DFT results

compound  space group  case  functional  remark  result  observed
Ruddlesden-Popper TiSr2O4  I4/mmm  -  r2SCAN meta-GGA  without LO-TO splitting  maximum zone-center phonon frequency (no LO-TO splitting) 565 cm⁻¹  highest zone-centre phonon = 578 cm⁻¹ (powder, Raman)
montroydite (HgO)  -  applied [100]–[001] shear of +1.12%  PET-OMAD-S+D3(BJ) (machine-learned potential)  -  lowest optical phonon frequency at Γ (imaginary shown as negative) 39.50 cm⁻¹  -
tetragonal Y2SiMoO8  I-4  using the Y2GeMoO8 cell parameters  mBJ  -  calculated direct gap Eg,dir 2.976 eV  -
tetragonal ordered AlAs0.8Sb0.2  I-4m2  -  HSE06 hybrid DFT  -  cell volume per atom 24 A^3/atom  -